CaAl$_{2}$ThO$_{6}$ (space group R32, rhombohedral) by HSE06 => theoretical least direct gap 6.68 eV, theoretical band gap with spin-orbit coupling 6.54 eV
strontium peroxide (space group I4/mmm, tetragonal) by HSE06 => theoretical least direct gap 4.59 eV, theoretical band gap with spin-orbit coupling 4.58 eV, density 4.73 g/cm³, energy above competing phases 27 meV/atom [experiment: density 4.7 g/cm³ (tetragonal)]
Ti$_{8}$N$_{7}$ (space group Fm$\bar{3}$m, cubic) by r²SCAN => volume 10.1 Å³ per atom
Cu$_{3}$Sc$_{4}$O$_{8}$ (space group R$\bar{3}$m, rhombohedral) by r²SCAN => bulk modulus 122 GPa
Li$_{3}$SnF$_{6}$ (space group R$\bar{3}$, rhombohedral) by r²SCAN+rVV10 => volume 12.3 Å³ per atom
CeThO4 (space group R-3m) by HSE06 => theoretical band gap 3.56 eV
In7Cl9 (space group Pa-3) by r²SCAN+rVV10 => volume 27.3 Å³ per atom
Mg2As2O7 (space group P21/c) by r²SCAN => volume 11.7 Å³ per atom [experiment: Mg2As2O7 (C2/m): volume 11.77 Å³/atom (diffraction)]